How well do first-principles methods describe half-Heusler TiNiSn?

Debye temperature. Calculations give 395 K with B3LYP, 416 K with r²SCAN, 418 K with DFT-LDA, 437 K with HSE06+D3, 428 K with HSEsol, 417.5 K with rSCAN, 421 K with PBE0, 355.7 K with MACE-MPA-0+D3(BJ) (machine-learned potential), 394 K with GGA-PBE, 408.6 K with GGA-PBEsol, 417 K with HSE, 423 K with r²SCAN+D3, 434 K with r²SCAN0 and 388 K with rVV10. Experiment gives 417 K (calorimetric, low-temperature specific heat).

Electron mass. Calculations give 0.784 m_e with r²SCAN, 0.6 m_e with HSE06 with spin-orbit coupling where it matters, over all directions, 0.808 m_e with LAK, 0.76 m_e with GGA-PBE, 0.735 m_e with GGA-PBEsol, 0.764 m_e with WC and 0.69 m_e with MS2. Experiment gives 1.9 m_e (half-Heusler, polycrystal, 1.3e+19 carriers per cm³, 298 K, density-of-states, derived from Seebeck coefficient and carrier density, minor Ti6Sn5 and Sn phases, Seebeck and Hall).

Bulk modulus. Calculations give 126.8 GPa with SevenNet-0+D3(BJ) (machine-learned potential), 137 GPa with r²SCAN, 139 GPa with AM05, 140 GPa with revPBE+D3, 138.2 GPa with GGA-PBEsol, 116 GPa with RPBE, 143 GPa with PBE0, 136 GPa with PBE+D3, 119 GPa with BEEF-vdW, 150 GPa with DFT-LDA, 142 GPa with OFR2, 134 GPa with PBEsol, Reuss's bound at 300 K, on the crystal relaxed again in that, 124.7 GPa with GGA-PBE and 141 GPa with HSE. Experiment gives 124.9 GPa.

Shear modulus. Calculations give 53.7 GPa with vdW-DF2, 73.94 GPa with GGA-PBEsol, 78 GPa with r²SCAN+rVV10, 67.99 GPa with GGA-PBE, 58.9 GPa with BLYP, 79.8 GPa with r²SCANh, 65.3 GPa with rVV10, 78.1 GPa with DFT-LDA, 77 GPa with HSE, 78.4 GPa with PBE0, 83.7 GPa with r²SCAN0, 77 GPa with r²SCAN, 68.55 GPa with PET-OMAD-S (machine-learned potential) and 69.6 GPa with rev-vdW-DF2. Measurements give 67.5 GPa (half-Heusler, isotropic polycrystal, printed as c44, RUS).

Poisson's ratio. Calculations give 0.272 with BLYP, 0.278 with DFT-LDA, 0.265 with r²SCAN+D4, 0.265 with rSCAN, 0.27 with PBE+D3, 0.268 with PBE0, 0.269 with GGA-PBE, 0.275 with rVV10, 0.265 with r²SCAN, 0.273 with GGA-PBEsol, 0.269 with HSE, 0.274 with OFR2, 0.269 with BEEF-vdW and 0.248 with LAK. In the lab it is 0.271 (half-Heusler, polycrystal, RUS).

Thermal expansion at 300 K. Calculations give 9.024 10⁻⁶/K with PET-OMAD-S (machine-learned potential) and 8.464 10⁻⁶/K with GGA-PBEsol. In the lab it is 10.3 10⁻⁶/K (cubic half-Heusler, 295 K, temperature-dependent powder X-ray diffraction).